DFT results

SCAN gives iridium boride (Ir2B3) (P6_3/mmc) a DOS within ~0.2 eV of EF of 0.186 states/eV per atom.
SG4 gives TiV5Sb2 (P-4m2) a formation energy from the elements of -0.32 eV per atom.
r2SCAN meta-GGA predicts that In2SSe2 (Imm2) has a formation energy from the elements of -0.69 eV per atom.
SevenNet-0+D3(BJ) (machine-learned potential) gives magnesium metagermanate (MgGeO3) (P2_1/m) (+1.2% (001) biaxial strain) (remark: without LO-TO splitting) a highest optical phonon frequency at Γ of 829 cm^-1. When unstrained MgGeO3 (R-3) is measured, the highest zone-centre phonon is 722 cm⁻¹ (powder, Raman and infrared spectroscopy).